First-principles data

Compound; Symmetry; Functional; Bulk modulus [GPa]; observed
Cd2SnSe4; I-4; r2SCAN+rVV10; 35; -
ZnNiGeO4; Imma; r2SCAN+U; 189; -
α-Zn2V2O7; -; r²SCAN; 62; bulk modulus 58 GPa (powder, synchrotron XRD under pressure)
Sc3Ni13B2; P6/mmm; r²SCAN; 184; -